Simulation summary

GeSiAs2Cl2 [C2] by PBE+D3(BJ) → atomic volume 29.3 Å³/atom
Nb₂O₅ [Pbam] by r²SCAN → atomic volume 17.2 Å³/atom [lab value: Nb2O5 (C2/c): volume 11.91 Å³/atom (diffraction)]
YRh5 [P6/mmm] by DFT-LDA → atomic volume 16.1 Å³/atom [lab value: volume 16.38 Å³/atom (diffraction)]
rock-salt LaAs [Fm-3m] by GGA-PBEsol → atomic volume 28.5 Å³/atom [lab value: volume 29.09 Å³/atom (diffraction)]